First-principles data

[PET-OMAD-S (machine-learned potential)] TlGaS2 (space group No. 140) (remark: without LO-TO splitting): ω_max(Γ) = 368 1/cm
[LDA+U] α-MnSO4: hole eff. mass (directional harmonic avg.) = 1.116 m₀, highest spin moment of any atom = 4.649 μ_B [measured: ordered moment = 4.8 μB (for Mn, 4.2 K, neutron powder diffraction)]
[GFN1-xTB (tight binding)] ordered Al0.75In0.25P (space group No. 215), ε_[001] = +0.5%, uniaxial: energy relative to the unstrained structure = 0.098 meV per atom, uniaxial stress (+ tensile, − compressive) = 0.282 GPa
[PBE] LaSnPb2 (space group No. 123): V/N = 29.9 Å3/atom
[PBEsol] antiperovskite Y3InC, ε_biax = +2.4% in the (110) plane (remark: without LO-TO splitting): ω_max(Γ) = 324 1/cm
[LDA (VWN)] HfSTe (space group No. 156): computed band gap = 0.00 eV
[r²SCAN] InGa5N6 (space group No. 8): mean distance d_avg of the 4 nearest atoms from the Ga site = 1.964 Å
[LDA] InAlN2 (space group P3m1), +2% biaxial strain in the (0001) plane, other dimensions held: lowest optical phonon frequency at Γ (imaginary shown as negative) = 151.1 1/cm